[PBE] Cu2GaAlO4 in P-3m1: volume = 10.8 Å^3/atom
[PET-OMat-S+D3(BJ) (machine-learned potential)] Ga3AlP3As in R3m, -4.5% biaxial strain in the (11-20) plane: volume = 19.6 Å^3/atom
[MACE-MPA-0 (machine-learned potential)] Ba2FeMoSe6 in I4/m: volume = 26.1 Å^3/atom
[MACE-MPA-0 (machine-learned potential)] Gd2In in P63/mmc: volume = 28.9 Å^3/atom [expt.: volume = 28.57 Å³/atom (diffraction)]
[PET-OMat-S (machine-learned potential)] Mn2PtNi5 in P4/mmm, -1% uniaxial strain along [100]: volume = 11.9 Å^3/atom
[PBEsol] Ge5Si in P3m1: volume = 22.4 Å^3/atom
[LDA] B2 cesium chloride, at 0.5 GPa: volume = 30.5 Å^3/atom [expt.: CsCl (Pm-3m) at ambient pressure: volume = 34.84 Å³/atom (diffraction)]
[PET-OMat-S (machine-learned potential)] HfPt2NiSi4 in Pm: volume = 15.5 Å^3/atom
[EAM (force field)] TiMoCoAl in F-43m: volume = 15.8 Å^3/atom
[vdW-DF-cx] HgNSe3 in C2/m: volume = 21.9 Å^3/atom
[PBE] Fe3Rh3AsP2 in Pm, +2.25% uniaxial strain along [010]: volume = 13.1 Å^3/atom
[PBE] Ga4PAs2Sb in Pm, -2.4% biaxial strain in the (001) plane: volume = 23.6 Å^3/atom
[vdW-DF] Sn3Si in P3m1: volume = 34.4 Å^3/atom
[GFN1-xTB (tight binding)] GeSi2N4 in R3m, at 2.5 GPa: volume = 9.3 Å^3/atom
[PBE+D4+SOC] cubic LaAlO3 in Pm-3m, at 3 GPa: volume = 10.7 Å^3/atom [expt.: LaAlO3 (Pm-3m) at ambient pressure: volume = 11.08 Å³/atom (diffraction)]
[LDA] Cr3SnO8 in C2/m: volume = 9.7 Å^3/atom
[PBEsol] InGa3Al2N6 in P3m1, +1% biaxial strain in the (11-20) plane: volume = 11.9 Å^3/atom
[PET-MAD-S 1.6 (machine-learned potential)] Pb2GeSi in C222: volume = 25.2 Å^3/atom
[PET-OMAD-S (machine-learned potential)] zinc fluoride in Pnma, at 2.5 GPa: volume = 11.1 Å^3/atom [expt.: ZnF2 (P42/mnm) at ambient pressure: volume = 11.55 Å³/atom (diffraction)]
[PBEsol] HfZr7N8 in C2/m, -0.75% biaxial strain in the (001) plane: volume = 11.7 Å^3/atom
[PBEsol] WMoGe2Si2 in C2/m, +1.5% biaxial strain in the (010) plane: volume = 14.4 Å^3/atom
[GFN1-xTB (tight binding)] HfTi4C2N3 in Imm2, +2% biaxial strain in the (001) plane: volume = 10.0 Å^3/atom
[r²SCAN] cubic barium titanate in Pm-3m, +1% uniaxial strain along [111]: volume = 13.0 Å^3/atom [expt.: unstrained BaTiO3 (Pm-3m): volume = 12.87 Å³/atom (diffraction)]
[spline MEAM (force field)] body-centered cubic tantalum: volume = 18.4 Å^3/atom [expt.: volume = 18.01 Å³/atom (diffraction)]